{"formula": "TiHfN", "sg": "Cmmm, no. 65", "case": "-1% biaxial strain in the (100) plane", "xc": "PET-MAD-S 1.6 (machine-learned potential)", "total energy per atom referenced to zero strain [meV per atom]": 3.981, "mean biaxial stress (tension positive) [GPa]": -4.678}
{"formula": "Al2GaSb2As", "sg": "Imm2, no. 44", "xc": "MACE-MPA-0 (machine-learned potential)", "GH [GPa]": 26.96, "Hill-averaged Young's modulus [GPa]": 69.36}
{"formula": "NbTaAg2O6", "sg": "R3, no. 146", "xc": "DFT (PBE)", "harmonic mean of the directional hole effective masses [m_e]": 1.749}
{"formula": "NiCoTe2", "sg": "P-3m1, no. 164", "case": "at 10 GPa", "xc": "DFT (PBE)", "lowest optical-branch frequency at the BZ center (negative for an imaginary mode) [1/cm]": 116.1}
{"formula": "ordered InAs0.5Sb0.5", "sg": "P-4m2, no. 115", "xc": "DFT-LDA", "average volume per atom [Å³ per atom]": 30.6}
{"formula": "NbTaSeSTe2", "sg": "P3m1, no. 156", "xc": "rev-vdW-DF2", "mean density of states in a window of roughly ±0.4 eV centred on EF [states/eV per atom]": 0.761}
{"formula": "rhombohedral bismuth ferrite", "case": "-0.75% biaxial strain in the (0001) plane", "xc": "MACE-MPA-0 (machine-learned potential)", "average volume per atom [Å³ per atom]": 13.0, "observed": "unstrained BiFeO3 (R3c): volume 12.46 Å³/atom (298 K, diffraction)"}
{"formula": "Bi3Sb5", "sg": "R3m", "xc": "DFT-LDA", "bulk modulus B0 [GPa]": 46}
{"formula": "cuprite (copper(I) oxide)", "xc": "DFT (PBE)", "average volume per atom [Å³ per atom]": 13.3, "observed": "volume 12.96 Å³/atom (diffraction)"}
{"formula": "PtK2C2", "sg": "P-3m1, no. 164", "case": "+4.5% biaxial strain in the (11-20) plane", "xc": "DFT (PBEsol)", "lowest optical-branch frequency at the BZ center (negative for an imaginary mode) [1/cm]": 53.49}
{"formula": "Zn2Ge3Pb3O8", "sg": "P4mm, no. 99", "xc": "rev-vdW-DF2", "average volume per atom [Å³ per atom]": 16.7}
{"formula": "ordered Al0.5Ga0.5P", "sg": "P-4m2, no. 115", "case": "-2% biaxial strain in the (001) plane", "xc": "GFN1-xTB (tight binding)", "average volume per atom [Å³ per atom]": 21.5}